formula & space group & case & experimental value & method & remark & result \\
\hline
tetragonal diplatinum silicide & - & under biaxial strain of +2.4% in the (110) plane & - & DFT-PBE & - & average DOS within approximately ±0.2 eV of the Fermi level 0.261 states/eV per atom; mean Fermi velocity ⟨vF⟩ 10.36 10⁵ m/s; strain energy Es 22.50 meV/atom; average in-plane stress (σxx + σyy)/2 (tensile > 0) 9.093 GPa \\
FeMnB8 & P2/m & - & - & DFT-PBEsol & - & average DOS within approximately ±0.2 eV of the Fermi level 0.195 states/eV per atom; spin polarisation in the vicinity of the Fermi level -8.52 %; maximum spin magnetic moment on a single atom 0.520 Bohr magnetons \\
RuCo3Si4 & R3 & +1% uniaxial strain along [1-100], other dimensions held & - & DFT-PBEsol & - & average DOS within approximately ±0.2 eV of the Fermi level 0.608 states/eV per atom; spin polarisation in the vicinity of the Fermi level -38.56 %; maximum spin magnetic moment on a single atom 0.253 Bohr magnetons; strain energy Es 1.238 meV/atom; uniaxial stress (tension positive) 3.633 GPa \\
TiCoGe & P-62m & under biaxial strain of +1.5% in the (0001) plane & - & DFT-PBE & doubtful: the average over energy may be far from the value at the Fermi level itself, and can even change the other way & average DOS within approximately ±0.2 eV of the Fermi level 0.825 states/eV per atom; spin polarisation in the vicinity of the Fermi level 13.08 % \\
CoNi2Si6 & P-3m1 & - & - & DFT (LDA) & - & average DOS within approximately ±0.2 eV of the Fermi level 0.177 states/eV per atom \\
Pt3PdGe2Si2 & Pm & on the lattice of Pt3NiGe2Si2 & - & DFT-PBEsol & - & average DOS within approximately ±0.2 eV of the Fermi level 0.227 states/eV per atom \\
1T-TiTe2 & P-3m1 & - & - & PBE+D3(BJ) & - & average DOS within approximately ±0.2 eV of the Fermi level 0.476 states/eV per atom; mean Fermi velocity ⟨vF⟩ 4.550 10⁵ m/s \\
triiron tetraselenide & C2/m & under biaxial strain of -0.8% in the (010) plane & unstrained Fe3Se4 (monoclinic Cr3S4 type, C2/m): ordered moment = 2.89 μB (powder, for Fe, 4.2 K, neutron diffraction) & DFT-PBEsol & - & average DOS within approximately ±0.2 eV of the Fermi level 0.890 states/eV per atom; spin polarisation in the vicinity of the Fermi level -20.30 %; maximum spin magnetic moment on a single atom 1.190 Bohr magnetons \\